DFT results

Within PET-OMat-S (machine-learned potential), GaMnSi (space group I4/mmm, #139) is found to have a volume per atom of 13.6 Å³/atom.

Experimentally, unstrained PtSb2 (Pa-3) has a volume of 22.28 Å³/atom (diffraction). Within SevenNet-0 (machine-learned potential), pyrite-type PtSb₂ (space group Pa3̄, #205) (-1.5% biaxial strain in the (001) plane) is found to have a volume per atom of 23.3 Å³/atom.

Within PET-OMAD-S (machine-learned potential), AgB (space group R-3m) is found to have a volume per atom of 11.7 Å³/atom.

Na₂KPO₄ (space group I4̄2m, #121) was studied in LAK, where its volume per atom equals 13.6 Å³/atom.